According to PET-OMat-S (machine-learned potential), ordered Ca2Sb0.5As0.5 [P4/mmm] (remark: without LO-TO splitting) has an ω_max(Γ) of 202 cm^-1.
At the DFT-r2SCAN level, RhCo4 [I4/m] ((001) biaxial strain, ε = +1%) (remark: without LO-TO splitting) shows an ω_max(Γ) of 239 cm^-1.
According to PET-MAD-S 1.6 (machine-learned potential), Zn3PbSeTe3 [Pmm2] (remark: without LO-TO splitting) has an ω_max(Γ) of 185 cm^-1.
According to DFT-r2SCAN, InLaF6 [R-3] (remark: without LO-TO splitting) has an ω_max(Γ) of 590 cm^-1.
At the DFT-PBEsol level, SnInYSrO6 [R3] (remark: without LO-TO splitting) shows an ω_max(Γ) of 623 cm^-1.
At the DFT-r2SCAN level, Ca2GeSe3 [P-3m1] (remark: without LO-TO splitting) shows an ω_max(Γ) of 258 cm^-1.
As measured, unstrained HfO2 (P21/c) has a highest zone-centre phonon of 773 cm⁻¹ (Raman scattering). At the DFT-r2SCAN level, polar orthorhombic hafnium oxide [Pca21] (-0.5% [100] uniaxial strain) (remark: without LO-TO splitting) shows an ω_max(Γ) of 742 cm^-1.
At the DFT-PBEsol level, layered lithium niobite ((11-20) biaxial strain, ε = +1.6%) (remark: without LO-TO splitting) shows an ω_max(Γ) of 692 cm^-1.
At the DFT-r2SCAN level, ZnCo4Sc [F-43m] (+1.5% [111] uniaxial strain) (remark: without LO-TO splitting) shows an ω_max(Γ) of 352 cm^-1.
According to r2SCAN+rVV10, PbMn2I6 [C2/m] (remark: without LO-TO splitting) has an ω_max(Γ) of 165 cm^-1.
At the vdW-DF2 level, CaIrCoSi2 [I-4m2] (remark: without LO-TO splitting) shows an ω_max(Γ) of 383 cm^-1.
At the MACE-MPA-0 (machine-learned potential) level, IrMo2Ti [F-43m] (remark: without LO-TO splitting) shows an ω_max(Γ) of 217 cm^-1.
At the PET-OMAD-S (machine-learned potential) level, MgCuZnCdSe4 [I-4] (at 2 GPa) (remark: without LO-TO splitting) shows an ω_max(Γ) of 296 cm^-1.
According to DFT-PBEsol, BiAlZn2O6 [R3] (remark: without LO-TO splitting) has an ω_max(Γ) of 629 cm^-1.
According to GAM, AlCo2Ge [P4/mmm] (using the Co2AlSi cell parameters) (remark: without LO-TO splitting) has an ω_max(Γ) of 427 cm^-1.
According to DFT-r2SCAN, NiRuMo2 [P4/mmm] (remark: without LO-TO splitting) has an ω_max(Γ) of 240 cm^-1.